[GW (G₀W₀@PBE)] hexagonal Li3P (space group P63/mmc): computed smallest direct gap = 2.970 eV
[r²SCAN] HfSiC2 (space group P-4m2, #115), +1.5% biaxial strain in the (001) plane, other dimensions held (remark: doubtful: the gap is so narrow that the bands may be crossed or inverted): computed smallest direct gap = 0.087 eV
[HSE06@PBE] cubic ZnS: computed smallest direct gap = 3.424 eV [experimental value: band gap = 3.8 eV (cubic, single crystal)]
[HSE06@PBE] vacancy-ordered double perovskite PtRb2Cl6: computed smallest direct gap = 3.227 eV
[HSE] CdLiN (space group F-43m, #216), on the lattice of LiZnN: computed smallest direct gap = 0.911 eV
[GW (G₀W₀@PBE)] YSeH (space group P-6m2, #187), +2.4% uniaxial strain along [11-20]: computed smallest direct gap = 2.811 eV
[r²SCAN] RhLiO2 (space group R-3m, #166), on the lattice of LiCoO2: computed smallest direct gap = 2.049 eV
[HSE03] SnHfS4 (space group I-4, #82): computed smallest direct gap = 2.486 eV
[LDA] AlAs: computed smallest direct gap = 2.097 eV [experimental value: smallest direct gap = 3.1 eV (zincblende, low temperature)]
[PBE+D3(BJ)] CdCl2-type CdBr2 (space group R-3m, #166), +4.5% uniaxial strain along [11-20]: computed smallest direct gap = 2.709 eV [experimental value: unstrained CdBr2 (R-3m): band gap = 4.5 eV]
[HSE06@PBE] GaBP2 (space group P3m1, #156), +2% biaxial strain in the (0001) plane: computed smallest direct gap = 1.630 eV
[TASK] LuTlSe2 (space group R-3m): computed smallest direct gap = 3.526 eV
[GGA-PBEsol] Zn2CaP2 (space group P-3m1, #164): computed smallest direct gap = 1.016 eV
[HSE] Al2PSb (space group P-4m2, #115): computed smallest direct gap = 1.224 eV
[HSE06@PBE] B6P (space group R-3m): computed smallest direct gap = 3.476 eV
[r²SCAN] ZnBeSe2 (space group R3m, #160), +0.5% biaxial strain in the (0001) plane: computed smallest direct gap = 2.911 eV
[WC] HgSrO2 (space group R-3m, #166): computed smallest direct gap = 2.864 eV
[WC] rock-salt KBr (space group Fm-3m): computed smallest direct gap = 4.418 eV [experimental value: band gap = 7.6 eV]
[B3LYP] AlInP2 (space group P3m1, #156): computed smallest direct gap = 2.864 eV [experimental value: Al0.5In0.5P (alloy, F-43m): smallest direct gap = 2.69 eV (film, 5 K)]
[GW (G₀W₀@PBE)] cubic diamond (C), +0.8% biaxial strain in the (001) plane: computed smallest direct gap = 7.152 eV [experimental value: unstrained C (diamond, Fd-3m): smallest direct gap = 7.4 eV (300 K)]
[PW91] SnSi3 (space group Fmm2, #42) (remark: doubtful: the gap is so narrow that the bands may be crossed or inverted): computed smallest direct gap = 0.317 eV
[HSE06@PBE] rock-salt SrSe (space group Fm-3m, #225): computed smallest direct gap = 3.726 eV [experimental value: smallest direct gap = 4.47 eV (single crystal, optical spectra)]
[HSEsol] LiBSiO4 (space group I-4, #82): computed smallest direct gap = 8.899 eV
[GGA-PBEsol] ZnSe, -0.75% biaxial strain in the (001) plane: computed smallest direct gap = 1.236 eV [experimental value: unstrained ZnSe (F-43m): band gap = 2.8 eV (0 K)]
[GW (G₀W₀@PBE)] CuAu-ordered AlGaN2: computed smallest direct gap = 4.053 eV
[LDA] LiKTe (space group P4/nmm, #129), at 4 GPa: computed smallest direct gap = 2.936 eV
[LDA] FeVSb (space group F-43m, #216), on the lattice of NbFeSb: computed smallest direct gap = 0.756 eV
[GW (G₀W₀@PBE)] CaO, -1.6% uniaxial strain along [111]: computed smallest direct gap = 6.347 eV [experimental value: unstrained CaO (Fm-3m): smallest direct gap = 7.08 eV (assigned to Γ though others put the least direct gap at X, at an unstated temperature)]
[GGA-PBEsol] CdTe, -0.5% biaxial strain in the (001) plane: computed smallest direct gap = 0.619 eV [experimental value: unstrained CdTe (zinc blende, F-43m): band gap = 1.47 eV (298 K)]
[GW (G₀W₀@LDA)] BeTe (space group F-43m, #216): computed smallest direct gap = 4.652 eV [experimental value: smallest direct gap = 4.2 eV]
[LDA] TaNaN2 (space group R-3m, #166): computed smallest direct gap = 1.803 eV
[GGA-PBEsol] Al2BN3 (space group I-4m2, #119): computed smallest direct gap = 3.143 eV